Calculated properties

Task: estimate the B3LYP result for ordered In0.375Ga0.625Sb (space group I-4m2) (remark: doubtful: it includes the strain energy of another functional's geometry).
Answer: energy of mixing ΔE_mix (reference states: InSb and GaSb, both in space group F-43m) 18.95 meV atom⁻¹

Task: estimate the PBEsol result for TiIrPtNi (space group Pmmm).
Answer: lowest zone-center optical phonon frequency (negative if imaginary) 116.3 cm-1

As measured, BaTe (Fm-3m) has a volume of 42.62 Å³/atom (diffraction).
Task: estimate the r2SCAN result for rock-salt barium telluride.
Answer: V/N 44 A^3/atom

As measured, unstrained InGaO3 (P63/mmc) has a volume of 11.42 Å³/atom (diffraction).
Q: What does r2SCAN give for hexagonal InGaO3 (space group P63/mmc) (-0.8% biaxial strain in the (11-20) plane)?
A: The V/N is 11 A^3/atom.

Task: estimate the PBEsol result for ordered Sn1.5Si1.5N4 (space group R-3m).
Answer: static dielectric constant ε0 15

Q: What does HSE06 give for LiAlS2 (space group P-4m2)?
A: The a-axis length is 3.683 Å, the c lattice constant is 5.739 Å, the crystallographic density Dx is 2.091 g/cc and the average nearest-neighbor distance is 2.302 Å.

Task: estimate the HSE06 result for InGa5As3Sb3 (space group P3m1) (+0.8% biaxial strain in the (0001) plane).
Answer: theoretical VBM–CBM gap 0.2 eV

Q: What does MACE-MPA-0 (machine-learned potential) give for NaLiCdO2 (space group C2/m) (+2.25% biaxial strain in the (001) plane)?
A: The E(ε) − E(0) is 5.110 meV atom⁻¹ and the average in-plane stress (tensile positive) is 2.569 GPa.

Q: What does HSE06 give for Mn2SnSe4 (space group Cmmm)?
A: The theoretical VBM–CBM gap is 0.8 eV.

Task: estimate the PET-OMat-S (machine-learned potential) result for w-boron nitride (+2.4% uniaxial strain along [1-100], other dimensions held).
Answer: E(ε) − E(0) 9.460 meV atom⁻¹ and uniaxial tensile stress (negative in compression) 20.59 GPa

Q: What does PBEsol give for ordered Sc0.8Ga0.2N (space group C2/m)?
A: The directional harmonic mean hole mass ⟨1/mh*⟩⁻¹ is 0.439 m0.

Q: What does PBEsol give for Mn4Al3Si (space group P4/mmm)?
A: The lowest zone-center optical phonon frequency (negative if imaginary) is 126.5 cm-1.

Task: estimate the PET-OMat-S (machine-learned potential) result for ordered Mg0.25Zn0.75Te (space group P3m1).
Answer: formation energy per atom -0.6 eV atom⁻¹

Q: What does r2SCAN+SOC give for SrCaNI (space group P-3m1) (-1.5% biaxial strain in the (0001) plane, other dimensions held)?
A: The theoretical VBM–CBM gap is 2.4 eV.

Task: estimate the PET-OMAD-S (machine-learned potential) result for stannite silver zinc tin sulfide (+1% biaxial strain in the (110) plane, other dimensions held).
Answer: lowest zone-center optical phonon frequency (negative if imaginary) 50.38 cm-1

Q: What does PBEsol on HSE06 bands + SOC give for Mg2ZnS3 (space group P-3m1)?
A: The isotropically averaged electron mobility μe at 300 K is 108.8 cm2/V·s, the μe in the basal plane at 300 K is 108.2 cm2/V·s and the mobility of electrons parallel to the c axis at T = 300 K is 110.2 cm2/V·s.